First-principles data

Mg2Pd3Zn4 (C2/m)
functional: DFT (PBEsol)
Debye temperature derived from elastic moduli: 296.3 K

MnFe3B4 (Pc)
functional: MACE-MPA-0 (machine-learned potential)
incompressibility: 222 GPa

CoCuSn2 (P-6m2), neutral Co monovacancy (V_{Co}), supercell size: 32 atoms
functional: r²SCAN+rVV10
N(E) within ~0.4 eV of EF: 0.622 states/eV per atom

Ga2SiSe (I-42d), (110) surface, 8.0 Å film
functional: r2SCAN meta-GGA
CBM depth below vacuum: 4.07 eV

Fe7GaN2 (Fm-3m)
functional: r2SCAN meta-GGA
N(E) within ~0.4 eV of EF: 0.691 states/eV per atom
degree of spin polarisation around EF: -66.20 %
maximum spin magnetic moment on a single atom: 3.088 μB

TiNi6Ge6 (P6/mmm), (10-11) surface, 7.5 Å film
functional: DFT (PBEsol)
magnetic moment per atom: 0.00 μB/atom

Sn2GeSi2C (Cm)
functional: DFT-LDA
N(E) within ~0.4 eV of EF: 0.169 states/eV per atom

NbAs (I41md), substitutional Cd on the As site (Cd_{As}), 1/18 substitution
functional: HSE06 hybrid DFT
computed energy of the lowest unoccupied state relative to the highest occupied state: 0.000 eV

Nb5Ge (Cmmm)
functional: HSE06 hybrid DFT
remark: doubtful: it includes the strain energy of another functional's geometry
formation energy from the elements: -0.24 eV atom⁻¹

SrTa2Nb2O6 (P4/mmm)
functional: r2SCAN meta-GGA
a-axis lattice constant: 4.161 Å
lattice constant c: 8.081 Å

NbW3S6Se2 (P3m1), substitutional P on the Se site (P_{Se}) (site 2 of 2), 1/8 substitution
functional: r²SCAN+D3(BJ)
a-axis lattice constant: 3.241 Å
lattice constant c: 24.80 Å
average distance from the dopant site to its 3 nearest neighbors: 2.422 Å
volume change per atom: -0.707 %

GdVO4 (I41/a)
functional: MACE-MPA-0 (machine-learned potential)
average volume per atom: 12.7 Å^3/atom
experiment: GdVO4 (I41/amd): volume = 13.63 Å³/atom (diffraction)

Co3NiSi8 (P4/mmm)
functional: DFT-LDA
N(E) within ~0.4 eV of EF: 0.281 states/eV per atom

CuCoS2 (R-3m)
functional: r2SCAN meta-GGA
average electron effective mass: 0.49 m_e

MoPt7N16 (P-1), pair in the far arrangement
functional: CHGNet 0.3.0+D3(BJ) (machine-learned potential)
pair interaction energy E_int (negative values indicate attraction): -0.030 eV

Y3Cu8Ga (Cm), substitutional Ag on the Cu site (Ag_{Cu}) (site 2 of 4), 1/24 substitution
functional: r2SCAN meta-GGA
substitutional energy: 0.20 eV

Ti2Co3Si (P63/mmc), (10-10)-oriented surface, slab thickness = 8.3 Å
functional: HISS
remark: doubtful: it includes the strain energy of another functional's geometry
γ_surf: 2.93 J/m2

TaCoNi (I4mm)
functional: PBEsol+SOC
N(E) within ~0.2 eV of EF: 0.860 states/eV per atom
maximum spin magnetic moment on a single atom: 0.448 μB
maximum on-site orbital magnetic moment (absolute value): 0.021 μB

V2Sn (I4/mmm)
functional: r²SCAN+rVV10
computed bandgap: 0.00 eV

BaPt3 (R-3m), (10-10)-oriented surface, slab thickness = 6.6 Å
functional: r2SCAN meta-GGA
γ_surf: 1.49 J/m2

CuAsO4 (C2/c), neutral Cu monovacancy (V_{Cu}), supercell size: 36 atoms
functional: r²SCAN+D4
net spin magnetic moment per cell: 3 μB
maximum spin magnetic moment on a single atom: 0.633 μB

Zn4Hf3SnO12 (P-1)
functional: r2SCAN meta-GGA
average distance from Sn to its 6 nearest neighbors: 2.072 Å

TiNb3C2P2 (P3m1), (11-20)-oriented surface, slab thickness = 4.9 Å
functional: HSE12s
work function φ: 4.24 eV

CuSe2, (10-10)-oriented slab, approx. thickness 10 Å, S instead of the outermost Se
functional: HSE06 hybrid DFT
N(E) within ~0.2 eV of EF: 0.415 states/eV per atom

PtS (P42/m), Ga substituting for Pt (site 3 of 3), 1 in 16
functional: AK13
computed largest gap near EF: 0.444 eV
computed energy of the lowest unoccupied state relative to the highest occupied state: 0.000 eV
experiment: undoped PtS (tetragonal, B17, P42/mmc): optical gap = 0.8 eV (polycrystal)

Ti2AgAl5 (P4/mmm), substitutional Ge on the Al site (Ge_{Al}) (next to 8 Al and 4 Ti), 1/20 substitution
functional: r2SCAN meta-GGA
a-axis lattice constant: 4.018 Å
lattice constant c: 7.806 Å
average distance from the dopant site to its 12 nearest neighbors: 2.839 Å
volume change per atom: -0.089 %

ordered In0.5Al0.5Se (P-1)
functional: r2SCAN meta-GGA
computed minimum direct band gap: 1.155 eV

In5GaP5Sb (Pmm2), substitutional Si on the P site (Si_{P}) (site 3 of 5), 1/20 substitution
functional: DFT (PBEsol)
remark: doubtful
net spin magnetic moment per cell: 0.337 μB
maximum spin magnetic moment on a single atom: 0.047 μB

Al4GaP3As2 (Cm)
functional: HISS+SOC
computed minimum direct band gap: 2.186 eV

Heusler NbRu2Al, substitutional Pd on the Al site (Pd_{Al}), 1/8 substitution
functional: BEEF-vdW
remark: doubtful: it includes the strain energy of another functional's geometry
substitutional energy: 2.85 eV

Ti3InN2 (P63/mmc), neutral Ti monovacancy (V_{Ti}) (6-fold site), supercell size: 48 atoms, reference: pure elements
functional: r²SCAN+D3(BJ)
energy of formation: 3.50 eV

Ti3Se (Pm-3n)
functional: PET-OMat-S (machine-learned potential)
average volume per atom: 15.8 Å^3/atom